Computed values

crystal, symmetry, system, measured, functional, remark, result
rock-salt YAs, -, -, -, PBEsol, -, "near-Fermi-level density of states (DOS, window half-width ≈ 0.2 eV) 0.116 states/eV per atom; Drude plasma energy ħω_p averaged over directions 2.542 eV; product of resistivity and electron mean free path, averaged over directions 55.46 10⁻¹⁶ Ω m²"
LiMgPdCd intermetallic, F-43m, -, -, PBEsol, -, compression modulus 76 GPa
GaAl2P2N, Cm, -, -, r²SCAN+D3(BJ), doubtful: it includes the strain energy of another functional's geometry, formation energy -0.75 eV/atom
barium strontium oxide BaSr3O4, Pm-3m, -, -, HSE06, -, calculated band gap 3.87 eV
Ti3Ta3Al2 intermetallic, R32, -, -, r2SCAN, -, lowest Γ-point phonon frequency excluding acoustic modes (imaginary reported as negative) 72.72 cm-1
cristobalite-type BAsO4, I-4, at 10 GPa, -, PBEsol, -, volumetric change -14.27 %
2H-ZnS, -, -, volume 19.81 Å³/atom (diffraction), PET-OMat-S (machine-learned potential), -, mean atomic volume 20.2 Å3/atom
indium gallium nitride InGaN2, P-4m2, biaxially strained by -2% in the (110) plane, -, PBEsol, -, longitudinal wave velocity of the polycrystalline aggregate 6.279 km s⁻¹; transverse elastic wave velocity in the polycrystal 3.260 km s⁻¹; Debye temperature Θ_D from the average sound velocity 460.7 K
B2AsSb, R3m, at 2 GPa, -, PBEsol, -, hole effective mass m_h* harmonically averaged over directions 0.224 m0
scandium indium nitride ScInN2, P4/nmm, -, -, PBEsol, -, formation energy -0.95 eV/atom
TaRuNiAl intermetallic, P4mm, -, -, PBEsol, -, "near-Fermi-level density of states (DOS, window half-width ≈ 0.2 eV) 0.840 states/eV per atom; average Fermi velocity 3.415 10⁵ m/s; arithmetic mean of the Voigt and Reuss shear moduli 63.03 GPa; E_VRH 171.9 GPa; elastic stiffness c11 274.2 GPa; elastic stiffness c12 148.3 GPa"
cubic K3Sb, Fm-3m, -, "band gap 1.4 eV (cubic, p-type photocathode)", HSE06@PBE, -, calculated band gap 1.45 eV
SnGe3O8, Immm, -, -, PBEsol+D3(BJ), -, SnO2–GeO2 mixing energy (P42/mnm endmembers as reference) 37.99 meV per atom
SiSn, Imm2, -, -, PET-MAD-S 1.6 (machine-learned potential), -, mean atomic volume 28.6 Å3/atom
BeTe, F-43m, -, band gap 2.8 eV, HSE06, -, calculated band gap 2.62 eV
Ir3Si, Pm-3m, -, -, PBE, -, compression modulus 302 GPa